Compound & Symmetry & System & Functional & Remark & Result & measured \\
\hline
AgMn$_{2}$InTe$_{4}$ & I-42m & biaxially strained by -1.5% in the (001) plane & mBJ & - & maximum site-projected spin moment 4.160 μ_B & - \\
Na$_{2}$MoOF$_{5}$ & I4mm & - & LDA+U+SOC & - & maximum site-projected spin moment 0.896 μ_B; largest orbital moment magnitude on any atom 0.069 μ_B & - \\
MoInO4 & Cmmm & - & PBEsol & doubtful: differences from other cells or methods may come from unequal k-meshes, smearings or other settings & maximum site-projected spin moment 0.591 μ_B & - \\
gamma-Ni$_{2}$SiO$_{4}$ & - & biaxially strained by +0.8% in the (110) plane & PBEsol & - & maximum site-projected spin moment 1.579 μ_B; energy difference ΔE with respect to the unstrained lattice 1.264 meV/atom; average in-plane normal stress (+ tensile, − compressive) 2.737 GPa & unstrained Ni2SiO4 (Pnma): ordered moment = 2.08 μB (for Ni, 2 K, neutron powder diffraction) \\
ZrMn$_{2}$S$_{6}$ & P-3m1 & - & HSE06 & - & maximum site-projected spin moment 3.567 μ_B & - \\
NiCrF$_{6}$ & R-3 & - & r2SCAN & - & maximum site-projected spin moment 1.824 μ_B & - \\
MgNiO$_{2}$ & I4$_{1}$/amd & biaxially strained by -1% in the (001) plane & HSE06 & not the ground state & maximum site-projected spin moment 1.746 μ_B; energy difference ΔE with respect to the unstrained lattice 2.272 meV/atom; average in-plane normal stress (+ tensile, − compressive) -4.063 GPa & - \\
Mg2V3O8 & P63mc & on the lattice of Mg2Mo3O8 & r2SCAN & - & maximum site-projected spin moment 0.874 μ_B & - \\
MgMn$_{3}$SeTe$_{3}$ & C2 & - & LC-ωPBE & - & maximum site-projected spin moment 4.456 μ_B & - \\
GdGa$_{3}$O$_{6}$ & R3 & under uniaxial strain of -2.4% in the [0001] direction & HSE06 & - & maximum site-projected spin moment 6.910 μ_B; energy difference ΔE with respect to the unstrained lattice 4.280 meV/atom; uniaxial stress (+ tensile, − compressive) -5.331 GPa & - \\
Ba$_{2}$V$_{3}$O$_{9}$ & P2$_{1}$ & biaxially strained by +0.5% in the (001) plane & HSE06 & - & maximum site-projected spin moment 0.781 μ_B; energy difference ΔE with respect to the unstrained lattice 0.272 meV/atom; average in-plane normal stress (+ tensile, − compressive) 0.594 GPa & - \\
NaRuF₆ (sodium ruthenium fluoride) & R3̄, No. 148 & (0001) plane strained biaxially by +1% & PBEsol & doubtful: it relaxed to a cell whose proportions differ from the given one's by over 8% & maximum site-projected spin moment 1.722 μ_B; energy difference ΔE with respect to the unstrained lattice 0.048 meV/atom; average in-plane normal stress (+ tensile, − compressive) 0.068 GPa & - \\
Hg2MnZnS2Se2 & P1 & +1.5% biaxial strain in the (001) plane & r2SCAN+rVV10 & - & maximum site-projected spin moment 4.378 μ_B & - \\
KNdTe$_{2}$ & R-3m & - & PBEsol+U & - & maximum site-projected spin moment 3.023 μ_B & - \\
Li$_{2}$MnSnSe$_{4}$ & I-4 & biaxially strained by -3% in the (001) plane & TASK & - & maximum site-projected spin moment 4.519 μ_B & - \\
Ti$_{4}$Co$_{3}$Cu & Pmmm & shear strain of +4.5% between the [100] and [010] directions & PBEsol+SOC & doubtful: the result may owe much to the strain of another method's geometry & maximum site-projected spin moment 0.634 μ_B & - \\
Ni2VPO7 & Cm & - & OFR2 & - & maximum site-projected spin moment 1.624 μ_B & - \\
AgMnInTe$_{3}$ & P1 & biaxially strained by -1.5% in the (100) plane & HSE06 & - & maximum site-projected spin moment 4.451 μ_B & - \\
Na$_{3}$CrH$_{6}$ & R-3 & - & PBEsol+SOC & - & maximum site-projected spin moment 2.835 μ_B; largest orbital moment magnitude on any atom 0.015 μ_B & - \\
Cs2SrMnI2Br4 & I4/mmm & - & PBEsol & - & maximum site-projected spin moment 4.438 μ_B & - \\
cubic MnZrF6 & Fm-3m & -0.5% biaxial strain in the (001) plane & r2SCAN+rVV10 & - & maximum site-projected spin moment 4.418 μ_B; energy difference ΔE with respect to the unstrained lattice 0.553 meV/atom; average in-plane normal stress (+ tensile, − compressive) -1.046 GPa & - \\
NiCN$_{2}$ & R-3m & - & WC & - & maximum site-projected spin moment 1.253 μ_B & - \\
BaMnSO & P21/m & on the lattice of BaCoSO & r2SCAN & doubtful: two programs disagree under PBEsol & maximum site-projected spin moment 3.827 μ_B & - \\
Fr$_{2}$CsCuF$_{6}$ & Fm-3m & - & PBEsol+SOC & - & maximum site-projected spin moment 1.067 μ_B; largest orbital moment magnitude on any atom 0.097 μ_B & - \\